First-principles data

* magnesium gallium aluminum telluride (MgGaAlTe4) in #82: r²SCAN E_form -0.66 eV atom⁻¹
* rubidium gadolinium scandium oxide (Rb3GdSc2O6) in #12: HSE E_form -2.71 eV atom⁻¹
* magnesium titanium oxide (MgTi2O3) in #166: r²SCAN E_form -2.78 eV atom⁻¹
* KIn2AsSe2 in R3m: r2SCAN+rVV10 E_form -0.64 eV atom⁻¹
* lutetium indium telluride (Lu4InTe3) in #13: GGA-PBEsol E_form -0.96 eV atom⁻¹
* nickel cobalt oxide (Ni3Co2O6) in #12: r2SCAN+U E_form -1.12 eV atom⁻¹
* ZnBeS2 in Pna21: HSE E_form -1.07 eV atom⁻¹
* TaNbC2 in I41/amd: r²SCAN E_form -0.67 eV atom⁻¹
* Be4WN4 in R3m: r²SCAN E_form -1.05 eV atom⁻¹
* barium calcium phosphide (BaCa2P2) in #164: LAK E_form -1.33 eV atom⁻¹
* rubidium copper protactinium sulfide (RbCu2PaS4) in #63: r²SCAN E_form -1.31 eV atom⁻¹
* KNaLa2V2O8 in #11: r²SCAN E_form -2.90 eV atom⁻¹
* Cs6TlPb5Br18 in P-1: r2SCAN+rVV10 E_form -1.44 eV atom⁻¹
* YSiO3F in #190: r²SCAN E_form -3.58 eV atom⁻¹
* BaPdPtTlIn in #129: r²SCAN E_form -0.63 eV atom⁻¹
* tin sulfide (SnS2) in #166: r2SCAN+rVV10 E_form -0.52 eV atom⁻¹; vs expt.: SnS2 (P-3m1): formation enthalpy -150 kJ/mol (298 K, thermochemical tables)
* intermetallic NiCu2In5Sn in #127: r²SCAN E_form -0.05 eV atom⁻¹
* half-Heusler ZrNiSn in #216: r2SCAN+rVV10 E_form -0.77 eV atom⁻¹
* potassium gallium germanide (K3Ga7Ge3) in #129: r2SCAN+rVV10 E_form -0.21 eV atom⁻¹
* Cs2InGaF6 in R-3m: r2SCAN+rVV10 E_form -2.80 eV atom⁻¹
* NiCu5SnGe in Pm: HSE E_form -0.06 eV atom⁻¹
* cesium iridium aluminum germanide (CsIr4Al3Ge) in #129: r2SCAN+rVV10 E_form -0.72 eV atom⁻¹
* intermetallic Pd4Bi in #166: r²SCAN E_form -0.20 eV atom⁻¹
* CsKLiCuTe2 in #115: HSEsol E_form -0.94 eV atom⁻¹